According to DFT (r2SCAN), CaZnOS [P63mc] (uniaxial strain ε = +0.75% along [11-20]) has an energy relative to the unstrained cell of 0.317 meV/atom and a uniaxial stress, positive in tension of 0.780 GPa. According to BEEF-vdW, PtNi2Ga3 [P4/mmm] has a density of states within about 0.2 eV of the Fermi level of 0.467 states/eV per atom. At the HSE06+D3 level, AuPS2 [Pm] shows a lowest optical phonon at the zone centre (negative if imaginary) of 104.6 cm⁻¹. At the SevenNet-0 (machine-learned potential) level, cubic double perovskite Sr2AlNbO6 shows an energy of formation of -2.98 eV/atom. According to TASK, Ba2LaRuO6 [P-1] (+1% biaxial strain in the (100) plane) (remark: not the ground state) has a largest spin moment on one atom of 2.177 μB. As measured, unstrained Ba2LaRuO6 (P-1) has an ordered moment of 1.96 μB (powder, for Ru, neutron diffraction). According to hybrid DFT (HSE06), BaTa2O6 [P4/mmm] (on the lattice of SrTa2O6) (remark: without LO-TO splitting) has a top optical phonon of 954 cm-1. According to PBEsol+DMFT, CoCu2 [C2/m] (on the lattice of IrCu2) has a calculated band gap of 0.00 eV. According to DFT-PBEsol, NbRuMo4 [P3m1] has an elastic constant C33 of 386.0 GPa, an elastic constant C44 of 123.0 GPa, a Drude plasma energy (mean over directions) of 4.688 eV, a Drude plasma energy (in the basal plane) of 4.469 eV, a Drude plasma energy (along c) of 5.099 eV and a resistivity times mean free path, ρλ (mean over directions) of 10.12 10⁻¹⁶ Ω m². According to Stillinger-Weber (force field), Cd3ZnSe3Te [Cm] (at 3 GPa) has a volume of 26.5 Å³/atom. At the DFT (r2SCAN) level, V [Im-3m] (started as bcc) shows a volume of 13.3 Å³/atom. In experiments on it, the volume is 13.88 Å³/atom (diffraction). At the DFT (LDA) level, Cs2PtI2Br2 [Pmm2] shows a mean electronic relative permittivity of 3.147 and a long-wavelength refractive index (mean over directions) of 1.774. According to MACE-MPA-0 (machine-learned potential), Sn5Ge2Pb3 [Imm2] has a bulk modulus of 33 GPa. At the DFT-PBEsol level, CuAgB2S4 [I-4] shows a mean electronic relative permittivity of 8.470, a long-wavelength refractive index (mean over directions) of 2.910 and a birefringence (extraordinary less ordinary index) of -0.099. According to LDA (VWN), InAlTe3 [C2/m] has a calculated band gap of 0.22 eV. According to hybrid DFT (HSE06), Zr4Nb4Al3Ga [Amm2] has a calculated band gap of 0.00 eV. According to HSE06+D3, BS [P-3m1] (same cell size and shape as BSe) has a calculated band gap of 2.76 eV. In experiments on BS (rhombohedral (r-BS), R-3m), the optical gap is 3.1 eV (powder, absorption onset at 400 nm, p-type, UV-vis absorption).